Calculated properties

* GeIn2S4 (C2/m): r2SCAN cell volume per atom 22.4 Å^3/atom
* N6WZr3 (Cmc2_1): r2SCAN cell volume per atom 12.5 Å^3/atom
* Sc5C (R-3m): r2SCAN cell volume per atom 21.7 Å^3/atom
* stannite Cu2ZnSiS4 (I-42m): r2SCAN cell volume per atom 17.9 Å^3/atom; vs experiment: Cu2ZnSiS4 (Pmn21): volume = 18.26 Å³/atom (296 K, diffraction)
* Mg2O15Ti7 (P2_1/m): r2SCAN+U cell volume per atom 11.5 Å^3/atom
* Er3NdS6 (P2_1/m): r2SCAN cell volume per atom 23.1 Å^3/atom
* BaF7Mo (P2_1/m): r2SCAN+U cell volume per atom 14.3 Å^3/atom
* Ba3CrN3 (P6_3/m): r2SCAN cell volume per atom 23.4 Å^3/atom